## monoclinic PtFe$_{4}$Ni$_{3}$ in #5
hybrid DFT (HSE06) results
calculated bandgap: 0.00 eV

## orthorhombic Cd$_{5}$Cu in #47
WC results
remark: doubtful: it includes the strain energy of another functional's geometry
enthalpy of formation: 0.04 eV per atom

## monoclinic C$_{6}$N$_{4}$ in #14, at 4 GPa
HSE06+D3 results
calculated bandgap: 2.78 eV

## trigonal ordered Hf$_{0.5}$Ti$_{1.5}$Sn in #156
rSCAN results
calculated bandgap: 0.00 eV

## orthorhombic Hg$_{2}$Cd$_{2}$STe$_{3}$ in #47
DFT (LDA) results
DOS within ~0.2 eV of E$_{F}$: 0.379 states/eV per atom

## LaRuCrSi2 in I-4m2
DFT (r2SCAN) results
enthalpy of formation: -0.70 eV per atom

## beta-KrF$_{2}$, at 3 GPa
HSE06+D3 results
calculated minimum direct band gap: 5.252 eV
harmonic mean of the directional hole effective masses: 1.734 m_0

## Ta3Os in Pm-3n, -0.75% uniaxial strain along [110]
DFT-PBEsol results
average volume per atom: 16.7 Å^3/atom

## monoclinic K$_{7}$Au$_{5}$Sb$_{4}$O$_{16}$ in #3, on the lattice of K7Ag5Sb4O16
hybrid DFT (HSE06) results
conduction-band effective mass: 0.55 m_0

## trigonal Ga$_{2}$P$_{2}$SnO$_{8}$ in #147
rev-vdW-DF2 results
calculated bandgap: 3.41 eV

## w-AlN, +2.25% shear strain between [11-20] and [1-100]
WC results
harmonic mean of the directional hole effective masses: 0.704 m_0

## tetragonal Ti$_{3}$FeRh$_{2}$ in #123
PET-OMat-S (machine-learned potential) results
average volume per atom: 14.3 Å^3/atom

## rhombohedral SrCaNI in #166
DD-PBE0 results
calculated bandgap: 3.30 eV

## Pb3Cl4Br2 in P-3m1
GLLB-SC results
conduction-band effective mass: 0.51 m_0

## rhombohedral Zr$_{5}$Si$_{4}$ in #166, +2.25% biaxial strain in the (0001) plane
DFT (r2SCAN) results
DOS within ~0.2 eV of E$_{F}$: 0.355 states/eV per atom
average in-plane stress (tensile positive): 2.096 GPa

## trigonal CsPO$_{2}$ in #152
DFT-PBEsol results
bulk modulus B: 14 GPa

## orthorhombic Ge$_{2}$N$_{2}$O in #36, +0.75% uniaxial strain along [100]
hybrid DFT (HSE06) results
average volume per atom: 13.9 Å^3/atom
experiment: unstrained Ge2N2O (Cmc21): volume = 13.68 Å³/atom (diffraction)

## rhombohedral Hf$_{2}$NbMn$_{3}$ in #166
DFT-PBEsol results
DOS within ~0.2 eV of E$_{F}$: 0.934 states/eV per atom
electron spin polarization in an energy window around E$_{F}$: 30.76 %
Voigt–Reuss–Hill shear modulus: 55.94 GPa
aggregate Young's modulus Y (VRH): 152.4 GPa
c$_{11}$: 254.6 GPa
c$_{12}$: 136.9 GPa

## C3H6N10Te3 in P1, at 2 GPa
DFT (LDA) results
DOS within ~0.4 eV of E$_{F}$: 0.143 states/eV per atom

## post-perovskite MgGeO$_{3}$ in #63
MN15-L results
calculated minimum direct band gap: 4.065 eV
experiment: MgGeO3 (Pbca): optical gap = 5.68 eV (polycrystal, 295 K, diffuse reflectance)

## Pd2AuTe6 in P-31m, P-31m order with 33% unlike pairs
WC results
DOS within ~0.4 eV of E$_{F}$: 0.532 states/eV per atom

## orthorhombic AlO in #44, on the lattice of GaO
DFT (r2SCAN) results
bulk modulus B: 92 GPa

## tetragonal CeIrGe$_{3}$ in #107
DFT-PBEsol results
cell parameter a: 4.371 Å
lattice constant c: 9.962 Å
mass density: 9.601 g cm⁻³
average distance from each atom to its closest neighbor: 2.556 Å
experiment: a = 4.401 Å (single crystal, 300 K, single-crystal X-ray diffraction)

## Pb3O4 in P42/mbc
DFT-PBEsol results
harmonic mean of the directional hole effective masses: 1.067 m_0

## tetragonal Zr$_{8}$Ru$_{3}$Pd in #123, on the lattice of Ti8Ru3Pd
PET-OMat-S (machine-learned potential) results
c$_{44}$: 117.2 GPa
polycrystalline Poisson's ratio ν (Hill average): 0.350
longitudinal acoustic velocity (polycrystalline average): 6.481 km s⁻¹
polycrystalline transverse sound velocity: 3.114 km s⁻¹
Debye temperature Θ$_{D}$ from the average sound velocity: 417.9 K

## tetragonal Hg$_{3}$Sn$_{3}$S$_{2}$Te$_{4}$ in #99, on the lattice of Pb3Sn3S2Te4
DFT (LDA) results
calculated bandgap: 0.00 eV

## BaCaHgP2 in Cmc21
PBEsol+D3 results
harmonic mean of the directional hole effective masses: 0.220 m_0

## tetragonal MoCo$_{4}$Ga$_{3}$ in #123
hybrid DFT (HSE06) results
average volume per atom: 11.6 Å^3/atom

## rhombohedral SrTiF$_{6}$ in #166
hybrid DFT (HSE06) results
remark: doubtful: it includes the strain energy of another functional's geometry
enthalpy of formation: -3.79 eV per atom

## cubic Sc$_{2}$RhCu in #225
DFT (r2SCAN) results
bulk modulus B: 121 GPa

## tetragonal BeZn$_{4}$Se$_{5}$ in #82, on the lattice of BeCd4Se5
DFT-PBEsol results
calculated minimum direct band gap: 0.992 eV

## monoclinic C$_{10}$H$_{6}$B$_{2}$F$_{4}$N$_{4}$ in #12, at 2 GPa
HISS results
calculated bandgap: 5.18 eV